Computed values

DFT (PBEsol) run on Zr2InN (space group P63/mmc), Ge substituting for In, 1 in 8 finished: density of states within about 0.4 eV of the Fermi energy = 0.400 states/eV per atom
PET-OMat-S (machine-learned potential) run on PdPt3Si4 (space group Pm), Ge-for-Si substitution (site 3 of 4), substitution level 1/16 finished: ΔE_sub = 0.4 eV
PBE+D3(BJ) run on PTe2TiZr (space group R3m), isolated sheet, layer count 1 finished: mean NN distance = 2.644 Å, z_max − z_min of the atomic positions = 6.492 Å, length of lattice vector a = 3.687 Å
DFT (PBE) run on alpha-Bi2Pd (space group C2/m) (remark: doubtful) finished: density of states within about 0.2 eV of the Fermi energy = 0.368 states/eV per atom
DFT-LDA run on AlRuTi2 (space group P4/mmm), Ga-for-Al substitution, dopant: Ga, 25% (remark: doubtful: the average over energy may be far from the value at the Fermi level itself, and can even change the other way) finished: density of states within about 0.4 eV of the Fermi energy = 0.827 states/eV per atom
WC run on (100)-oriented Nb3S8Ta surface (space group Cmmm), 4.2 Å slab (remark: doubtful: it includes the strain energy of another functional's geometry) finished: surface energy γ = 0.9 J m⁻²
DFT (PBEsol) run on HfS4Sn (space group C2/m), isolated sheet, number of layers: 2 finished: electron affinity (EA) = 6.3 eV
PET-OMat-S (machine-learned potential) run on (110)-oriented Al2OsRh surface (space group Fm-3m), 8.4 Å slab finished: surface energy γ = 2.2 J m⁻²
r²SCAN+D3(BJ) run on HO2Sc (space group Cmc21), isolated sheet, layer count 1 finished: calculated E_g (direct) = 4.733 eV
r²SCAN+D3(BJ) run on Cl2CuNa (space group P3m1) (remark: doubtful) finished: m_h* (harmonic average over directions) = 1.436 m_0
DFT (PBE) run on Cl6CoIr, In-for-Ir substitution in a sheet, substitution level 1/4 finished: IP = 6.4 eV
DFT-LDA run on Se3TeZr2 (space group Cm), isolated sheet, number of layers: 2 (remark: doubtful) finished: density of states within about 0.2 eV of the Fermi energy = 0.157 states/eV per atom
PBE0@PBE run on Ta2O5 (space group Cmmm) finished: calculated E_g (direct) = 5.205 eV; vs experimental value: Ta2O5 (Amm2): band gap 4.0 eV (powder, diffuse reflectance)
HSE06 hybrid DFT run on β-Cl2Mg (space group P-3m1), at a (0001) biaxial strain of +1% finished: calculated widest gap in the density of states around E_F = 6.590 eV, calculated E_gap (HOMO-LUMO) = 6.590 eV; vs experimental value: unstrained Cl2Mg (R-3m): band gap 9.2 eV
DFT (PBE) run on CW2 (space group Pbcn), neutral interstitial N, periodic cell with 24 atoms finished: maximum host-atom displacement Δr_max = 0.151 Å
DFT (PBEsol) run on SnZnSeTe (space group R3m), (11-20) surface, 4.1 Å film finished: IP = 5.0 eV
DFT-LDA run on Ga2BAs3 (space group Cm), neutral As vacancy (next to 2 B and 2 Ga), 30-atom cell (remark: doubtful) finished: total spin moment m_s of the cell = 0.273 μ_B, largest local magnetic moment (spin contribution) = 0.052 μ_B
r2SCAN meta-GGA run on (10-10)-oriented AsCaLi surface (space group P-62m), 18.6 Å slab finished: calculated E_g (direct) = 1.226 eV
r²SCAN+rVV10 run on CoNi2PtSi4 (space group P21/m) (remark: doubtful: it includes the strain energy of another functional's geometry) finished: formation enthalpy = -0.5 eV per atom
DFT (PBEsol) run on Sr3Zr2SnO9 (space group Cmmm) (remark: doubtful) finished: m_h* (harmonic average over directions) = 1.176 m_0
r²SCAN+D3(BJ) run on Hf3SSe5 (space group Cm), isolated sheet, number of layers: 2 finished: IP = 5.9 eV
DFT (PBE) run on Ga2N5Sb2Y (space group I-4m2) finished: density of states within about 0.4 eV of the Fermi energy = 0.322 states/eV per atom
DFT-LDA run on Ti2PtNiSi2 (space group Pmn21) (remark: doubtful: it includes the strain energy of another functional's geometry) finished: formation enthalpy = -1.0 eV per atom
SevenNet-l3i5 (machine-learned potential) run on AlGaO6Sc2 (space group Cm), neutral O-site vacancy (next to 2 Al and 1 Sc), 30-atom simulation cell, with respect to the elemental phases finished: defect formation enthalpy ΔH_f = 6.0 eV